First-principles data

alpha-HGaO2 (Pnma), (010) surface, 6.0 Å film
functional: DFT (PBEsol)
theoretical lowest direct band-gap energy E_dir: 3.011 eV
expt.: HGaO2 (Pnma): band gap = 4.9 eV (nanostructure, UV-vis absorption)

orthorhombic Ga3P2As (Imm2), (100) surface plane, thickness t = 3.9 Å
functional: GLLB-SC
theoretical lowest direct band-gap energy E_dir: 3.025 eV

ReVS3Te (Pmn21)
functional: HSE03
theoretical lowest direct band-gap energy E_dir: 1.068 eV

alpha-Ga2O3
functional: DFT (PBEsol)
theoretical lowest direct band-gap energy E_dir: 2.958 eV
expt.: smallest direct gap = 5.32 eV (corundum)

lonsdaleite (C) (P63/mmc), (10-11) surface, 4.8 Å film, hydrogen-capped
functional: HSE06@PBE
theoretical lowest direct band-gap energy E_dir: 3.897 eV
expt.: bulk C (Fd-3m): smallest direct gap = 7.3 eV (ultraviolet reflectance with Kramers-Kronig analysis)

zinc-blende BN, (110) surface plane, thickness t = 7.6 Å
functional: PBE0@PBE
theoretical lowest direct band-gap energy E_dir: 5.363 eV
expt.: BN (hexagonal (layered), P63/mmc): smallest direct gap = 6.42 eV (film, 300 K, photocurrent excitation spectroscopy)

trigonal ordered Mg0.5Zn0.5S0.5Se0.5 (P3m1), (11-20) surface plane, thickness t = 16.1 Å
functional: DFT-LDA
theoretical lowest direct band-gap energy E_dir: 1.962 eV

tetragonal HfSiSe (P4/nmm), (100) surface plane, thickness t = 7.1 Å
functional: HSE06 hybrid DFT
remark: doubtful: the step to a band edge, which was taken from another method's bands, may not hold here
theoretical lowest direct band-gap energy E_dir: 0.589 eV

monoclinic Si (C2/m), (110) surface plane, d_slab = 10.2 Å, hydrogen termination
functional: r2SCAN meta-GGA
theoretical lowest direct band-gap energy E_dir: 1.955 eV
expt.: bulk Si (phase not stated): smallest direct gap = 3.4 eV (4 K)

alpha-cristobalite SiO2
functional: LAK
theoretical lowest direct band-gap energy E_dir: 5.798 eV
expt.: SiO2 (P42/mnm): optical gap = 8.75 eV (single crystal, 290 K, optical absorption threshold)

B1 BaS
functional: PBE0@PBE
theoretical lowest direct band-gap energy E_dir: 3.840 eV
expt.: smallest direct gap = 3.94 eV (NaCl structure, 2 K, at X)

RuSeTe (Pmn21)
functional: HSE06 hybrid DFT
theoretical lowest direct band-gap energy E_dir: 1.599 eV

orthorhombic FeTe2
functional: DFT (PBEsol)
remark: doubtful: the gap is so narrow that the bands may be crossed or inverted
theoretical lowest direct band-gap energy E_dir: 0.629 eV

rhombohedral GeBi2Te4 (R-3m), freestanding sheet, 1L nanosheet
functional: HSE06 hybrid DFT
theoretical lowest direct band-gap energy E_dir: 1.482 eV
expt.: bulk GeBi2Te4 (R-3m): band gap = 0.23 eV

triclinic InBiI2Br4 (P1)
functional: PBE0@PBE
theoretical lowest direct band-gap energy E_dir: 3.652 eV

orthorhombic AlAgO2 (Pna2_1)
functional: HSE06@PBE
theoretical lowest direct band-gap energy E_dir: 2.584 eV